Computed values

LAK predicts that In(V) in orthorhombic TaVO5 (space group Pnma) (site fraction 1/4) has a total spin moment ms of the cell of 2 μB and a largest local spin magnetic moment μ_spin of 0.590 μB. PBEsol gives orthorhombic ErSnGe (space group Cmcm) an electronic DOS in a window of about ±0.2 eV centered on the Fermi energy of 2.696 states/eV per atom, a spin polarization ratio near the Fermi energy of -82.17 % and a largest local spin magnetic moment μ_spin of 2.558 μB. r2SCAN gives Fe substituting for Ni in CoNi2CuAl4 (space group R-3m) (1 in 8) a lattice parameter a of 4.055 Å, a length of lattice vector c of 19.97 Å, a doped-site bond distance d_avg, averaged over the 14 nearest neighbours of 2.635 Å and a change in cell volume per atom of -0.157 %. PBEsol predicts that the (110) surface of orthorhombic CsVSe3 (space group C222_1) (6.5 Å thick film) has a WF of 3.72 eV. r2SCAN gives orthorhombic ordered PbS0.75Se0.25 (space group Cmmm) a lattice parameter a of 8.522 Å, a b-axis lattice constant of 24.11 Å and a length of lattice vector c of 4.260 Å. HSE06 predicts that Zn substituting for Ag in AgAlSiSe4 (space group I-4) (1 in 5) has a theoretical largest energy gap near the Fermi level of 2.515 eV and a theoretical highest occupied to lowest unoccupied eigenvalue gap of 0.000 eV. r2SCAN gives the (001) surface of tetragonal Sc4In2O (space group I4/mmm) (22.6 Å thick film) an electronic DOS in a window of about ±0.2 eV centered on the Fermi energy of 0.469 states/eV per atom. HSE06 predicts that the (110) surface of ZrIr2Zn (space group Fm-3m) (4.4 Å film) has a theoretical Eg of 0.00 eV. HISS predicts that an ultrathin sheet of monoclinic Bi5SbSe2Te7 (space group Cm) (1L nanosheet) has a theoretical Eg of 1.32 eV. HSE06 predicts that Sn(Ga) in tetragonal Ir3Ga2Al (space group P4/mmm) (site fraction 1/8) has a substitution energy of 1.53 eV. PBEsol gives I(Se) in a sheet of ordered GaSe0.5S0.5 (site fraction 1/8) a total spin moment ms of the cell of 1 μB and a largest local spin magnetic moment μ_spin of 0.111 μB. r2SCAN predicts that Cs2GeSeTe (space group P21/m) (remark: doubtful: it includes the strain energy of another functional's geometry) has a heat of formation of -0.87 eV/atom. PBEsol gives the (100) surface of tetragonal RbMnSe2 (space group I-4m2) (5.9 Å thick film) an average nearest-neighbor distance of 2.589 Å, a geometric slab thickness excluding atomic radii of 4.627 Å and a shortest interatomic distance d_min of 2.173 Å. r2SCAN predicts that YCuO2 (space group C2/m) has a volume of 15.3 Å³ per atom. r2SCAN+SOC gives neutral V(P) in monoclinic ordered MoAs0.75P0.25 (space group Pm) (32-atom supercell, elemental reference states) (remark: doubtful: it includes the strain energy of another functional's geometry) a formation enthalpy of 3.56 eV. PBEsol predicts that tetragonal Mg2HfPd9 (space group P4/mmm) has an electronic DOS in a window of about ±0.4 eV centered on the Fermi energy of 0.789 states/eV per atom. PET-OMat-S (machine-learned potential) predicts that the (010) surface of monoclinic MgSm2IrO6 (space group P2_1/c) (8.4 Å thick film) has a γ_surf of 1.45 J m⁻². Experimentally, TiNi (P21/m) has a volume of 13.64 Å³/atom (diffraction). EAM (force field) predicts that TiNi (space group Cmcm) (remark: doubtful: it relaxed to a cell whose proportions differ from the given one's by over 8%) has a volume of 14.3 Å³ per atom. LDA predicts that O(F) in rhombohedral BaRhF6 (space group R-3m) (site fraction 1/18) (remark: doubtful: the smearing may have much effect on the result) has a spin polarization ratio near the Fermi energy of -27.98 %, a total spin moment ms of the cell of 1.633 μB and a largest local spin magnetic moment μ_spin of 0.549 μB. vdW-DF-cx predicts that neutral V(Si) in trigonal Y3CoAl3Si2 (space group P31m) (27-atom supercell, elemental reference states) (remark: doubtful: it includes the strain energy of another functional's geometry) has a formation enthalpy of 2.55 eV. PBEsol gives Au(Mg) (14-fold site) in tetragonal Mg3Ag4Al (space group I4/mmm) (doped with 6.67% gold) an electronic DOS in a window of about ±0.4 eV centered on the Fermi energy of 0.247 states/eV per atom. rev-vdW-DF2 gives the (11-20) surface of trigonal TaMo5 (space group P-3m1) (8.9 Å thick film) (remark: doubtful) an electronic DOS in a window of about ±0.2 eV centered on the Fermi energy of 0.783 states/eV per atom. MACE-MPA-0 (machine-learned potential) gives monoclinic Na4NiPtSe4 (space group Cm) a heat of formation of -0.79 eV/atom. PBEsol gives Tl(Al) in tetragonal YGaAl2 (space group P4/mmm) (site fraction 1/16) a substitution energy of 0.49 eV. HISS predicts that the (010) surface of monoclinic MgY2HfO6 (space group P2_1/c) (8.5 Å thick film) has a theoretical Eg of 5.19 eV. r2SCAN+rVV10 predicts that W(Ni) in Ni2SiO4 spinel (doped with 12.5% tungsten) (remark: doubtful: differences from other cells or methods may come from unequal k-meshes, smearings or other settings) has a largest local spin magnetic moment μ_spin of 1.668 μB. PBEsol gives hexagonal Sc6MoAs2 (space group P-62m) a heat of formation of -0.69 eV/atom. r2SCAN predicts that the (11-20) surface of ScRu2CoGa4 (space group R-3m) (10.6 Å film) has an average nearest-neighbor distance of 2.518 Å, a geometric slab thickness excluding atomic radii of 9.162 Å and a shortest interatomic distance d_min of 2.447 Å. PBEsol gives a film, in (0001) orientation, of AcAt3 (thickness ≈ 12 Å) a theoretical direct band gap of 2.341 eV. SOGGA11 predicts that Pd(Sb) in famatinite (Cu3SbS4) (site fraction 1/4) has an electronic DOS in a window of about ±0.4 eV centered on the Fermi energy of 0.407 states/eV per atom. PBEsol predicts that a neutral Pt vacancy (site 2 of 3) in Pt3B (space group P2221) (32-atom cell) has an electronic DOS in a window of about ±0.4 eV centered on the Fermi energy of 0.482 states/eV per atom. SevenNet-0 (machine-learned potential) gives orthorhombic Hf4InBi (space group Cmmm) (remark: doubtful: it relaxed to a cell whose proportions differ from the given one's by over 8%) a volume of 22.7 Å³ per atom.